layered LiFeO2 (R-3m, No. 166)
functional: r²SCAN+U
highest magnetic moment on any atom: 3.80 μB
saturation magnetisation μ_0M_s: 0.00 T
energy gain of the FM state over the most stable alternative spin configuration: -79 meV per magnetic atom
measured: LiFeO2 (tetragonal, I41/amd): ordered moment = 4.5 μB (for Fe, 77 K)

NaNiFeF7 (Imma, No. 74)
functional: r²SCAN+U
magnetic moment: 0.60 μ_B/atom

Zr5S9Cl2 (C2/m, No. 12)
functional: r2SCAN
calculated min. direct gap: 1.11 eV

NaBiO2 (Cc, No. 9)
functional: r²SCAN+rVV10
average volume per atom: 15.2 A^3/atom
measured: NaBiO2 (C2/c): volume = 15.60 Å³/atom (diffraction)

LiLaAg2Sb2 (P-3m1, No. 164)
functional: PBE
E_f: -0.64 eV per atom

β-BiI
functional: HSE06
calculated bandgap energy: 1.25 eV
measured: band gap = 0.12 eV (at 316 K, by angle-resolved photoemission, on a single crystal)

Tl2CaF4 (Pbam, No. 55)
functional: r2SCAN
average volume per atom: 19.1 A^3/atom

ScMg2Si2 (P4/mmm, No. 123)
functional: r2SCAN
G-modulus: 28 GPa
Young's modulus: 75 GPa

Sc3AlO3N2 (P3m1)
functional: r2SCAN
density: 4.06 g/cc
cohesive energy (E_coh): 6.68 eV per atom

LiMnPO4·6H2O (R3, No. 146), compare: mixture
functional: RPBE
V_RPBE: 9.48 A^3/atom
RPBE enthalpy of formation ΔH_f at 0 K: -1.178 eV per atom
largest atomic magnetic moment calculated with the RPBE functional: 4.22 μB

YHS (P63/mmc, No. 194)
functional: r2SCAN
high-frequency dielectric constant ε_∞ (r2SCAN): 7.01

MnFeNbO6 (R3), element: Li
functional: r²SCAN+U
average binding energy of interstitial Li: 3.51 eV per atom
average Li insertion potential vs. Li metal: 3.51 V
volumetric swelling on lithium uptake: 2.4 %
energy above competing phases after full Li insertion: 52 meV per atom
average voltage V_ave on Li uptake: 3.51 V

Li10Hg2S7 (Fmm2, No. 42)
functional: r2SCAN
density: 3.39 g/cc
E_hull (compound itself excluded from the hull): 54 meV per atom
cohesive energy (E_coh): 3.16 eV per atom

LiNbRuIn (F-43m)
functional: r2SCAN
E_f: -0.21 eV per atom

KVO3·H2O (Pnma, No. 62)
functional: G₀W₀@r²SCAN, before the exciton
one-shot GW bandgap before subtracting the exciton binding energy: 5.62 eV

Rb2Hg2PdCl8 (C2/m, No. 12)
functional: HSEsol
E_f: -1.20 eV per atom

KSc2InSe4 (P2/m, No. 10), anion: Se
functional: r²SCAN+rVV10
hydrolysis energy (forming H2Se): -0.60 eV per H₂O

CrFeAs (Pnma, No. 62)
functional: r2SCAN
highest magnetic moment on any atom: 3.42 μB
saturation magnetisation μ_0M_s: 0.27 T
spin polarization ratio at the Fermi energy (absolute value): 95 %
energy gain of the FM state over the most stable alternative spin configuration: -41.1 meV per magnetic atom
measured: CrFeAs (P-62m): ordered moment = 0.89 μB (single crystal, for Cr, 2.5 K, single-crystal neutron diffraction)

Sn8Si17O32S18 (P-3m1)
functional: r²SCAN+rVV10
calculated bandgap energy: 1.75 eV

Sc3GaGe (Cmmm)
functional: r2SCAN
average volume per atom: 20.3 A^3/atom

FeAl2O4 (I41/amd, No. 141)
functional: r²SCAN+rVV10
highest magnetic moment on any atom: 3.24 μB
saturation magnetisation μ_0M_s: 0.00 T
energy gain of the FM state over the most stable alternative spin configuration: -25 meV per magnetic atom

Lu2Ir3Si5 (Ibam, No. 72)
functional: r2SCAN
density: 10.99 g/cc
E_hull (compound itself excluded from the hull): -26 meV per atom
cohesive energy (E_coh): 6.32 eV per atom
DOS at E_F: 0.31 per eV per atom

Sr2I3 (P63mc, No. 186)
functional: r²SCAN+rVV10
calculated min. direct gap: 0.96 eV

MgTiF6 (R-3, No. 148)
functional: HSE06
calculated min. direct gap: 7.05 eV